Task: estimate the r2SCAN shifted to the HSE06 gap result for monoclinic CsNH2SO3 (P2_1/c).
Answer: threshold energy for direct absorption of 1 per micrometer 8.09 eV, calculated absorption onset relative to the band gap 1.06 eV, threshold energy for direct absorption of 10 per micrometer 8.68 eV, coefficient of direct absorption for 589 nm light 0.00 per μm and ideal solar cell efficiency for a 0.5 μm thick absorber with direct absorption only 0.0 %

Task: estimate the DFT (r2SCAN) result for tetragonal Y3Cu4B4C3 (I4/mmm).
Answer: plasma energy 4.14 eV, root mean square (RMS) electron velocity on the Fermi surface 5.68 ×10⁵ m/s, electrical resistivity times electron MFP 17.2 ×10⁻¹⁶ Ω m², smallest principal plasma frequency 2.60 eV, maximum plasma energy ħω_p 4.73 eV and ρ × λ (best axis) 13.4 ×10⁻¹⁶ Ω m²

Task: estimate the hybrid DFT (HSE06) result for K3TlSc2O6 (C2/m).
Answer: calculated bandgap energy 3.7 eV

Q: What does DFT (r2SCAN) give for orthorhombic Au8Ga3 (Cmmm)?
A: The n(Au 5d) per atom summed over filled states is 9.7, the Au 5d-band center vs. EF (occupied states) is -4.68 eV, the n(Ga 4s) per atom summed over filled states is 1.4, the Ga 4s-band center vs. EF (occupied states) is -7.13 eV, the n(Ga 4p) per atom summed over filled states is 2.4 and the Ga 4p-band center vs. EF (occupied states) is -4.28 eV.

Q: What does DFT (r2SCAN) give for orthorhombic Sr4Cu3Mn2O4S4 (Ibam)?
A: The zz component of the Sr electric-field-gradient tensor in its principal axis system is 0.92 ×10²¹ V/m², the EFG asymmetry parameter η at the Sr site is 0.81, the Sr NQCC (absolute value) is 6.77 MHz, the highest-frequency Sr NQR line is 1.07 MHz, the zz component of the Mn electric-field-gradient tensor in its principal axis system is 8.68 ×10²¹ V/m² and the EFG asymmetry parameter η at the Mn site is 0.17.

Q: What does DFT (r2SCAN) give for monoclinic La3In4Al2 (C2/m)?
A: The ratio of absorption cross-section to particle volume for a small sphere suspended in water at wavelengths of 400 to 700 nm is 16 μm²/μm³ and the ratio of absorption cross-section to particle volume for a small sphere suspended in water at wavelengths of 700 to 1350 nm is 4.3 μm²/μm³.

Q: What does r2SCAN+rVV10 give for monoclinic Na3AcNp2Te6 (C2/m)?
A: The n(Ac 6d) per atom summed over filled states is 1.9, the n(Ac 5f) per atom summed over filled states is 0.4, the actinium 5f band centre (filled states only, valence band top at zero) is -2.97 eV, the n(Np 6d) per atom summed over filled states is 1.9, the n(Np 5f) per atom summed over filled states is 4.2 and the neptunium 5f band centre (filled states only, valence band top at zero) is -0.76 eV.

Q: What does DFT (r2SCAN) give for Fe3PtP4 (Pm)?
A: The DOS at the Fermi level (SOC included) is 0.16 per eV per atom and the atomization energy per atom with SOC is 4.43 eV per atom.

Experiment gives TbAg3(CN)6·3H2O (P63/mcm) a volume of 14.15 Å³/atom (290 K, diffraction).
Task: estimate the r2SCAN+rVV10 result for TbAg3(CN)6·3H2O (P63/mcm).
Answer: volume 13 Å^3/atom

Q: What does r2SCAN+rVV10 shifted to the HSE06 gap give for orthorhombic LiAgThSe3 (Cmcm)?
A: The calculated absorption onset relative to the band gap is 0.38 eV, the threshold energy for direct absorption of 10 per micrometer is 3.22 eV, the coefficient of direct absorption for 589 nm light is 0.00 per μm and the ideal solar cell efficiency for a 0.5 μm thick absorber with direct absorption only is 6.4 %.

Task: estimate the DFT (r2SCAN) result for the 119Sn Mössbauer spectrum of cubic Ca3Ni4Sn4 (I-43m).
Answer: Sn Mössbauer isomer shift with respect to CaSnO3 or SnO2 1.84 mm/s, quadrupole splitting ΔEQ of Sn 1.62 mm/s, zz component of the Sn electric-field-gradient tensor in its principal axis system -19.5 ×10²¹ V/m² and EFG asymmetry parameter η at the Sn site 0.00

Q: What does hybrid DFT (HSE06) give for tetragonal LaPoCl (P4/nmm)?
A: The calculated bandgap energy is 0.9 eV.